Calculated properties

| Formula | Space group | System | Functional | Remark | Result | measured |
|---|---|---|---|---|---|---|
| hexagonal HfNb5N6 | P-6m2, #187 | ε_[11-20] = +1.2%, uniaxial | optB86b-vdW | - | computed band gap 0.0 eV | - |
| Ba3SnO4 | - | 2D form, +1% uniaxial strain along the shortest lattice vector | DFT (PBEsol) | - | lattice constant b 7.880 Å; mean distance to the nearest neighbour 2.321 Å; height between the outermost atoms 2.225 Å; shortest distance from Sn to its first shell of neighbours 2.134 Å; longest distance from Sn to its first shell of neighbours 2.134 Å; transverse strain in the plane -0.338 % | - |
| B1 AlN | - | under biaxial strain of -1% in the (111) plane | DFT (PBEsol) | without LO-TO splitting | highest zone-center phonon frequency 489 cm-1 | AlN (F-43m): highest zone-centre phonon 646 cm⁻¹ (film, infrared spectroscopic ellipsometry) |
| monoclinic HfSnO4 | P21/c, #14 | ε_[001] = +1%, uniaxial | DFT (PBEsol) | without LO-TO splitting | highest zone-center phonon frequency 763 cm-1 | - |
| rhombohedral ordered CdSe0.5Te0.5 | R3m, #160 | - | DFT (r2SCAN) | - | volume 32 Å³/atom | - |
| orthorhombic ordered Sn0.5Ge0.5O2 | Cmmm, #65 | ε_[100] = +1.5%, uniaxial | rigid-ion Morse (force field) | - | volume 11 Å³/atom | - |
| HfZrNb2Si4 | Pmmm | at 6 GPa | DFT (PBEsol) | - | volume 16 Å³/atom | - |
| orthorhombic GeTi3O8 | Pmmm, #47 | - | DFT (r2SCAN) | - | density 4.671 g/cm³; mean distance to the nearest neighbour 1.931 Å; lattice constant a 2.932 Å; lattice constant b 6.450 Å; lattice constant c 6.470 Å; mean distance from the Ge site to its 6 nearest neighbours 1.920 Å | - |
| trigonal ordered Cd0.75Zn0.25Se | P3m1, #156 | - | DFT (PBEsol) | - | lattice constant a 4.216 Å; lattice constant c 13.90 Å; density 5.575 g/cm³; mean distance to the nearest neighbour 2.563 Å | - |
| Cu | - | - | DFT (LDA) | - | density 9.646 g/cm³; mean distance to the nearest neighbour 2.492 Å; lattice constant a 3.524 Å; mean distance from the Cu site to its 12 nearest neighbours 2.492 Å | density 8960 kg/m³ (at STP), a = 3.61 Å (fcc, 298 K) |
| tetragonal ordered Hf0.25Ti0.75O2 | P-4m2, #115 | - | DFT (PBE) | - | computed smallest direct gap 2.369 eV | - |
| orthorhombic ordered In0.5Al0.5Bi | Pmmm, #47 | sheared by +1.8% between the [001] and [100] axes | PET-OMAD-S (machine-learned potential) | - | energy relative to the unstrained cell 0.455 meV/atom; shear stress 0.311 GPa | - |